Task: estimate the PBE+D3(BJ) result for Ga2TeSe (space group R3m).
Answer: volume 27.2 Å³ per atom

Q: What does r2SCAN give for delafossite CuRhO2 (space group R-3m) (uniaxial [1-100] strain of -1.6%)?
A: The volume is 11.7 Å³ per atom.
Measurements on unstrained CuRhO2 (R-3m) find a volume of 11.71 Å³/atom (diffraction).

Q: What does r2SCAN give for Zr8Al4CN3 (space group P-3m1) (on the lattice of Ti8Al4CN3)?
A: The density of states within about 0.4 eV of the Fermi level is 0.401 states/eV per atom.

Task: estimate the SevenNet-l3i5 (machine-learned potential) result for L10 CoPt (space group P4/mmm).
Answer: lowest optical phonon at the zone centre (negative if imaginary) 133.2 cm⁻¹

Task: estimate the PBE result for PbHfO3 (space group Amm2).
Answer: formation energy -2.58 eV per atom

Task: estimate the PBEsol result for Cs3RbClI3 (space group R-3m) (+2% (10-10) biaxial strain, out-of-plane dimension fixed).
Answer: energy relative to the unstrained cell 3.065 meV/atom and mean in-plane stress, positive in tension 0.559 GPa

Task: estimate the PBEsol0 result for SnO2 (space group P3_221).
Answer: calculated smallest direct gap 4.089 eV
As measured, SnO2 (rutile, P42/mnm) has a band gap of 3.8 eV (powder, UV-vis-NIR diffuse reflectance).

Q: What does PBE+SOC give for cubic BaSnO3 (space group Pm-3m) (uniaxial ε_[001] = -1.5%, ε⊥ = 0)?
A: The mean electron effective mass is 0.14 electron masses.
In the lab, BaSnO3 (cubic perovskite, Pm-3m) shows an electron mass of 0.36 m_e (film, 7.6e+20 carriers per cm³, degenerate n-type, raised by nonparabolicity).

Task: estimate the PBE+D3(BJ) result for SnSiO4 (space group C222_1) (under biaxial strain of +2% in the (001) plane).
Answer: calculated band gap 3.07 eV

Task: estimate the PBE result for Cs2PtAuO6 (space group Fm-3m) (with the lattice vectors of Cs2PtAuF6).
Answer: density of states within about 0.2 eV of the Fermi level 1.639 states/eV per atom

Q: What does r2SCAN give for Si3Ge7C2 (space group Cm)?
A: The mean distance from the Si site to its 4 nearest neighbours is 2.281 Å.

Task: estimate the PET-OMat-S (machine-learned potential) result for TaW2O8 (space group Amm2) (remark: without LO-TO splitting).
Answer: highest zone-center phonon frequency 873 cm⁻¹